First-principles data

TiHfSSe$_{3}$, vanadium-on-titanium substitution in a sheet, 1 of 6 replaced; PET-OMat-S (machine-learned potential); substitutional energy: 1.56 eV
HfTiIr4Zn2 in P4/mmm, neutral Zn vacancy (site 1 of 2), 32-atom cell, from the pure elements; PET-MAD-S 1.6 (machine-learned potential); energy of formation: 1.90 eV
hexagonal In$_{3}$RhCa$_{2}$ in No. 194, neutral native indium interstitial (In$_{i}$), 36-atom supercell, elemental reference states; DFT-r2SCAN (remark: doubtful: a label or description may not fit the structure that was computed); energy of formation: 1.67 eV
(11-20) trigonal Al$_{2}$ZnAu$_{2}$La surface in No. 164, d$_{slab}$ = 6.6 Å; WC; work function φ: 3.71 eV
tetragonal GaLa$_{5}$Se$_{4}$ in No. 87; vdW-DF; density of states within about 0.2 eV of the Fermi energy: 0.484 states/eV per atom
hexagonal bismuth telluride chloride in No. 186, sheet, 3-layer-thick film; r2SCAN+D3(BJ) (remark: doubtful); electron affinity (EA): 4.00 eV
tetragonal AlCu$_{5}$P in No. 123, tellurium-on-phosphorus substitution (Te$_{P}$), 1 of 4 replaced; DFT-PBEsol; density of states within about 0.4 eV of the Fermi energy: 0.315 states/eV per atom
orthorhombic IrTi$_{3}$ in No. 71, neutral titanium monovacancy (V$_{Ti}$) (site 1 of 2), titanium-rich, 36 atoms/cell; DFT-r2SCAN; energy of formation: 3.48 eV
Ta2MoZn in P4/mmm, neutral Ta-on-Zn antisite, 32-atom cell, from the pure elements; DFT-HSE06 (remark: doubtful: it includes the strain energy of another functional's geometry); energy of formation: 0.48 eV
(101) tetragonal Ga$_{3}$Ni$_{2}$Co surface in No. 123, d$_{slab}$ = 10.7 Å; DFT-PBEsol; work function φ: 4.38 eV
layered lithium niobite, cobalt-on-niobium substitution (Co$_{Nb}$), 25% Co-doped; DFT-r2SCAN (remark: doubtful: the moment doesn't fit the electron count, so bands are partly filled on this k-mesh); theoretical widest band gap in the vicinity of the Fermi level: 0.462 eV; theoretical HOMO-LUMO energy gap ΔE$_{HL}$: 0.000 eV
monoclinic Al$_{6}$Ag$_{6}$Ca in No. 12, indium-on-silver substitution (In$_{Ag}$) (site 3 of 3), 1 of 12 replaced; DFT-PBEsol (remark: doubtful); substitutional energy: 0.79 eV
(100) monoclinic InAu$_{8}$ surface in No. 12, d$_{slab}$ = 8.6 Å; HSE12s (remark: doubtful); density of states within about 0.2 eV of the Fermi energy: 0.271 states/eV per atom
TaCs2OCl5 in I4mm, V_Cl[0] (site 2 of 2), 36-atom cell; DFT-PBEsol (remark: doubtful); total magnetic moment per cell: 0.500 Bohr magnetons; highest spin moment of any atom: 0.142 Bohr magnetons
tetragonal AuPtSr$_{2}$N in No. 123, neutral gold-on-strontium antisite (Au$_{Sr}$), simulation box of 30 atoms; DFT-r2SCAN; density of states within about 0.4 eV of the Fermi energy: 0.387 states/eV per atom
(110) tetragonal Al$_{4}$Ni surface in No. 139, d$_{slab}$ = 7.8 Å; DFT-HSE06; work function φ: 4.56 eV
trigonal Ti$_{2}$NaCl$_{6}$ in No. 162; sX-LDA; theoretical HOMO-LUMO energy gap ΔE$_{HL}$: 1.073 eV; highest spin moment of any atom: 1.324 Bohr magnetons
Rb4SbAsSn2H2 in Pm; DFT-r2SCAN; CBM effective mass: 0.21 m₀
fergusonite lanthanum orthoniobate in No. 15, iron-on-niobium substitution (Fe$_{Nb}$), 1 of 4 replaced; CAM-B3LYP (remark: doubtful); theoretical widest band gap in the vicinity of the Fermi level: 5.539 eV; vs expt.: undoped LaNbO4 (monoclinic fergusonite, C2/c): band gap 4.35 eV (powder, UV-vis diffuse reflectance)
wurtzite magnesium telluride, iridium-on-magnesium substitution (Ir$_{Mg}$), 4.17% Ir-doped; DFT-r2SCAN (remark: doubtful); theoretical widest band gap in the vicinity of the Fermi level: 1.145 eV; vs expt.: undoped MgTe (β, wurtzite, P63mc): band gap 3.49 eV (direct)
trigonal Ba$_{3}$Fe$_{3}$Si$_{2}$TaO$_{14}$ in No. 150, neutral barium monovacancy (V$_{Ba}$), 46-atom supercell, elemental reference states; DFT-r2SCAN (remark: not the ground state; doubtful); energy of formation: 9.42 eV
(11-20) rhombohedral dicalcium nitride hydride surface in No. 166, d$_{slab}$ = 3.5 Å; DFT-r2SCAN; γ$_{surf}$: 1.03 J/m2
hexagonal In$_{4}$Mg$_{6}$Ca in No. 187, neutral magnesium monovacancy (V$_{Mg}$) (11-fold site), simulation box of 33 atoms; DFT-PBEsol; density of states within about 0.4 eV of the Fermi energy: 0.386 states/eV per atom
(110) tetragonal ordered LiBr$_{0.5}$I$_{0.5}$ surface in No. 122, d$_{slab}$ = 10.7 Å; DFT-r2SCAN; electron affinity (EA): 1.72 eV